How well do first-principles methods describe BiNiO(AsO4) (P-1)?

### Volume
| source | value | notes |
|---|---|---|
| HSE06 hybrid DFT | 13.19 Å³/atom | calculated |
| r2SCAN+U+rVV10 | 12.81 Å³/atom | calculated |
| r2SCAN+U | 13.07 Å³/atom | calculated |
| PBE+U | 13.65 Å³/atom | calculated |
| r2SCAN meta-GGA | 13.01 Å³/atom | calculated |
| DFT (PBE) | 13.59 Å³/atom | calculated |
| experiment | 12.98 Å³/atom | diffraction |